When FeMnO$_{6}$Sr$_{2}$ (P4/mmm) is calculated with DFT (r2SCAN), the electronic DOS in a window of about ±0.4 eV centered on the Fermi energy is 0.119 states/eV per atom and the largest local spin magnetic moment μ$_{spin}$ is 3.264 μB.

We ran MS-B86bl on the (010) surface of AgSbSe (Pnma) (6.4 Å film) and found that its CBM depth below vacuum is 4.0 eV.

We ran DFT-PBEsol on the (101) facet of Bi$_{3}$Pd$_{4}$ (I4/mmm) (7.0 Å thick layer) and found that its ⟨d$_{NN}$⟩ is 2.777 angstrom, its height difference between the highest and lowest nuclei in the film is 5.380 angstrom and its minimum atomic pair distance r$_{min}$ is 2.713 angstrom.

We ran r²SCAN+SOC on Cu$_{7}$Pt$_{5}$ (P3m1) and found that its E$_{f}$ is -0.1 eV atom⁻¹.

When a neutral Fe vacancy in Fe3Al2Si (P63/mmc) (36-atom cell, from the pure elements) is calculated with DFT-PBEsol, the formation energy is 1.7 eV.

When GeSi$_{11}$ (P31m) is calculated with DFT (r2SCAN), the calculated largest spacing between adjacent energy levels near the Fermi level is 0.604 eV and the calculated occupied-unoccupied gap is 0.604 eV.

When the (10$\bar{1}$0) facet of AlCaMg (P$\bar{6}$2m) (20.3 Å thick layer) is calculated with DFT (r2SCAN), the work function Φ is 3.1 eV.

When AlAsGaSb (Pmc2$_{1}$) is calculated with PET-OMat-S (machine-learned potential), the elastic Debye temperature θ$_{D}$ is 292.9 K.

We ran DFT (r2SCAN) on Ti5Al2C3 (R-3m) and found that its electronic DOS in a window of about ±0.4 eV centered on the Fermi energy is 0.322 states/eV per atom.

When the (110) facet of NiPt$_{3}$ (Pmmm) (4.4 Å thick layer) is calculated with EV93, the electronic DOS in a window of about ±0.2 eV centered on the Fermi energy is 1.626 states/eV per atom and the largest local spin magnetic moment μ$_{spin}$ is 0.929 μB.

We ran hybrid DFT (HSE06) on the (110) facet of AgBaSbSe$_{3}$ (P2$_{1}$/m) (11.3 Å thick layer) and found that its CBM depth below vacuum is 2.9 eV.

When neutral interstitial oxygen in BiFeO$_{4}$ (Cmmm) (24-atom supercell, referenced to the pure elements) is calculated with OFR2 (remark: doubtful: it includes the strain energy of another functional's geometry), the formation energy is -0.1 eV.

We ran SevenNet-l3i5+D3(BJ) (machine-learned potential) on HfTi3Se8 (P1) and found that its polycrystalline transverse sound velocity is 2.043 km s⁻¹ and its elastic Debye temperature θ$_{D}$ is 249.6 K.

We ran DFT (r2SCAN) on the (100) facet of Pd$_{4}$PtTa$_{2}$ (C2/m) (8.9 Å thick layer) and found that its ⟨d$_{NN}$⟩ is 2.662 angstrom, its height difference between the highest and lowest nuclei in the film is 8.027 angstrom and its minimum atomic pair distance r$_{min}$ is 2.602 angstrom.

We ran SevenNet-0 (machine-learned potential) on neutral platinum on the silver site in AgPt$_{7}$ (Fm$\bar{3}$m) (supercell of 32 atoms, under silver-rich conditions) and found that its formation energy is 0.1 eV.

We ran hybrid DFT (HSE06) on arsenic substituting for copper in Cu$_{3}$Pt (Pm$\bar{3}$m) (1 out of 24) and found that its electronic DOS in a window of about ±0.4 eV centered on the Fermi energy is 0.202 states/eV per atom.

We ran PET-OMAD-S (machine-learned potential) on Ti5V3N2 (I4/mmm) and found that its E$_{f}$ is -0.7 eV atom⁻¹.

When phosphorus substituting for oxygen (4-fold site) in perovskite LaO$_{3}$Sc (1 out of 24) is calculated with DFT-PBEsol, the ΔE$_{sub}$ is 7.6 eV.

When the neutral germanium vacancy (site 1 of 5) in Ge$_{5}$Se$_{2}$Sn$_{2}$Te$_{5}$ (Cm) (42-atom supercell, referenced to the pure elements) is calculated with r²SCAN+SOC (remark: doubtful: it includes the strain energy of another functional's geometry), the formation energy is 0.3 eV.

When In substituting for Sn (site 1 of 4) in NiAg11Sn4 (Pmm2) (1 in 8) is calculated with MACE-MPA-0 (machine-learned potential), the ΔE$_{sub}$ is -0.1 eV.

We ran DFT (r2SCAN) on the neutral strontium vacancy in Ag$_{2}$GaSnSr (Imm2) (supercell of 25 atoms) and found that its mean radial shift ⟨Δr⟩ of the defect's first neighbours (negative if inward) is -0.015 angstrom and its displacement d$_{max}$ of the most displaced host atom is 0.093 angstrom.

We ran hybrid DFT (HSE06) on BaITe (Immm) and found that its E$_{f}$ is -1.8 eV atom⁻¹.

When an ultrathin sheet of CoCr$_{3}$Te$_{8}$ (C2/m) (layer count 1) is calculated with MACE-MPA-0 (machine-learned potential) (remark: doubtful: it includes the strain energy of another functional's geometry), the E$_{f}$ is -0.2 eV atom⁻¹.

We ran WC on the (10$\bar{1}$1) facet of Cu$_{2}$Se$_{2}$Sr (P$\bar{3}$m1) (9.5 Å thick layer) and found that its ionisation energy is 3.7 eV.

We ran hybrid DFT (HSE06) on Ba$_{2}$LaO$_{6}$Zr (C2/m) and found that its electronic DOS in a window of about ±0.4 eV centered on the Fermi energy is 0.798 states/eV per atom.

When AsIn$_{3}$S$_{3}$ (Cm) is calculated with HSE03, the calculated band gap is 1.0 eV.

When wurtzite-stannite Ag$_{2}$HgSe$_{4}$Sn is calculated with SevenNet-0 (machine-learned potential), the volume per atom is 29 Å^3/atom. Experiment gives it a volume of 27.13 Å³/atom (diffraction).

We ran hybrid DFT (HSE06) on the (110) facet of Au$_{2}$GaZr (Fm$\bar{3}$m) (4.6 Å thick layer) (remark: doubtful: it includes the strain energy of another functional's geometry) and found that its surface energy γ is 1.1 J m⁻².

When wurtzite-stannite Cu$_{2}$GeHgS$_{4}$ (Pmn2$_{1}$) is calculated with DFT (LDA) (remark: doubtful: it includes the strain energy of another functional's geometry), the E$_{f}$ is -0.4 eV atom⁻¹.

When the (100) facet of Fe$_{2}$MnPt$_{8}$ (C2/m) (13.3 Å thick layer) is calculated with DFT (LDA), the work function Φ is 4.8 eV.

When a neutral Po vacancy defect in YFrPo2 (P6_3/mmc) (periodic cell with 32 atoms) is calculated with mBEEF, the calculated occupied-unoccupied gap is 0.000 eV.

We ran DFT-PBEsol on the (001) facet of Ag$_{2}$O$_{4}$Se (Fddd) (12.5 Å thick layer) and found that its CBM depth below vacuum is 5.8 eV.